According to DFT-PBEsol, ordered Ge0.25Si0.75C in P3m1 has a static dielectric constant of 11. According to DFT-PBEsol, Cu2InAlO4 in P-6m2 (at 4 GPa) (remark: doubtful: the differences between the cells may be largely numerical noise or rounding) has a mean electron effective mass of 0.65 m_e. According to DFT (LDA), CaTi2S4 in Imma has a density of states within about 0.4 eV of the Fermi level of 0.819 states/eV per atom and a largest spin moment on one atom of 0.000 μB. At the DFT-PBE level, Ca2WMoO8 in C2 (-0.5% biaxial strain in the (010) plane) shows a volume of 14 Å³/atom. According to DFT-PBE, ScLuTi2O6 in P-3m1 (+2.4% biaxial strain in the (10-10) plane) (remark: doubtful) has an energy relative to the unstrained cell of 11.17 meV/atom. According to DFT-PBEsol, IrNiCu2 in Pmm2 has a density of states within about 0.2 eV of the Fermi level of 1.214 states/eV per atom and a mean Fermi velocity of 2.403 10⁵ m/s. At the DFT-PBE level, a two-dimensional crystal of ordered Sn0.5Ge0.5Bi2Te4 (+1% uniaxial strain along a shortest lattice vector) shows an electron affinity of 3.6 eV. At the rVV10 level, Sn5Cu3O8 in P4mm shows a theoretical band gap of 0.0 eV. According to PBE+D3, Sb2Se2Te in R-3m (+2% biaxial strain in the (0001) plane) (remark: without LO-TO splitting) has a highest zone-center phonon frequency of 180 cm-1. At the mBJ level, SnSi2O6 in C2 (on the lattice of GeSi2O6) shows a hole mass (harmonic mean over directions) of 3.008 m_e. At the HSE06@PBE level, Y3AlO6 in Cm shows a theoretical smallest direct gap of 5.632 eV. According to PET-OMat-S (machine-learned potential), CsCNS in Pnma has a volume of 28 Å³/atom. As measured, it has a volume of 26.31 Å³/atom (diffraction). At the DFT-HSE06 level, BaSnTi2O6 in I4mm shows a theoretical smallest direct gap of 3.818 eV. At the PET-OMat-S+D3(BJ) (machine-learned potential) level, In3P2As in P3m1 (-0.75% biaxial strain in the (0001) plane) shows a volume of 26 Å³/atom. At the PBEsol+D3 level, KO3Br in R3m (-1% biaxial strain in the (0001) plane) (remark: doubtful: it relaxed to a cell whose proportions differ from the given one's by over 8%) shows a volume of 16 Å³/atom. When unstrained KO3Br (R3m) is measured, the volume is 16.95 Å³/atom (diffraction). At the DFT-PBE level, Pt in Im-3m shows a density of states within about 0.2 eV of the Fermi level of 0.995 states/eV per atom and a mean Fermi velocity of 6.679 10⁵ m/s. At the PBE+D3(BJ) level, IrPtS2Te2 in Cm (+1.5% biaxial strain in the (001) plane) shows a density of states within about 0.2 eV of the Fermi level of 0.295 states/eV per atom, an energy relative to the unstrained cell of 3.297 meV/atom and a mean in-plane stress, positive in tension of 1.734 GPa. According to DFT-PBE, ordered Sn0.5Ge0.5O2 in Cmmm (+1.5% uniaxial strain along [010], other dimensions held) has a mean distance to the nearest neighbour of 1.956 Å, a shortest distance from O to its first shell of neighbours of 1.913 Å and a longest distance from O to its first shell of neighbours of 2.143 Å. At the PET-MAD-S 1.6 (machine-learned potential) level, Ba2LaCu3O7 in Pmmm shows a volume of 14 Å³/atom. According to Tersoff (force field), ordered Ge0.375Si0.625 in Pmm2 (+4.5% biaxial strain in the (001) plane, other dimensions held) (remark: without LO-TO splitting) has a highest zone-center phonon frequency of 452 cm-1. At the GFN1-xTB (tight binding) level, Co3PtSi4 in R3 shows a lowest optical phonon at the zone centre (negative if imaginary) of 92.65 cm⁻¹. At the DFT-PBE level, rutile VO2 shows a lattice constant a of 4.586 Å, a lattice constant c of 2.840 Å, a density of 4.612 g/cm³, a mean distance to the nearest neighbour of 1.923 Å, a shortest distance from O to its first shell of neighbours of 1.923 Å and a longest distance from O to its first shell of neighbours of 1.946 Å. Measurements on it find a = 4.556, c = 2.86 Å (rutile, high-temperature form) and a density of 4.65 g/cm³ (tetragonal, theoretical density). At the DFT-PBE level, MgPdO2 in Pmna shows a volume of 12 Å³/atom. According to DFT-PBE, TiBr4 in C2/c (-2.4% biaxial strain in the (001) plane) has a mean electron effective mass of 3.75 m_e. At the rSCAN level, cubic Laves phase LaMg2 shows a volume of 28 Å³/atom. In experiments on LaMg2 (Fd-3m), the volume is 28.14 Å³/atom (diffraction). According to DFT-r2SCAN, WReSe4 in P21/m (on the lattice of WReS4) has a density of states within about 0.4 eV of the Fermi level of 0.313 states/eV per atom. At the MACE-MPA-0 (machine-learned potential) level, AlTaO4 in P-1 (P-1 order with 71% unlike pairs) shows a volume of 12 Å³/atom. Experiment gives AlTaO4 (C2/m) a volume of 11.73 Å³/atom (diffraction). At the r2SCAN+D3(BJ) level, ordered MoS1.5Se0.5 in P21/m (-1.2% biaxial strain in the (001) plane) shows an energy relative to the unstrained cell of 4.932 meV/atom and a mean in-plane stress, positive in tension of -3.410 GPa. According to DFT-PBE, ScTi3C4 in Cmmm (+3% biaxial strain in the (010) plane, other dimensions held) has a density of states within about 0.2 eV of the Fermi level of 0.286 states/eV per atom, an energy relative to the unstrained cell of 30.47 meV/atom and a mean in-plane stress, positive in tension of 13.84 GPa. According to MACE-MPA-0 (machine-learned potential), HfO2 in P42/nmc has a volume of 11 Å³/atom. In experiments on HfO2 (P21/c), the volume is 11.53 Å³/atom (diffraction). At the DFT-r2SCAN level, Au2PdAg in F-43m shows a formation energy of -0.1 eV/atom. According to PET-OMat-S (machine-learned potential), PbGe in I-4m2 has a volume of 26 Å³/atom.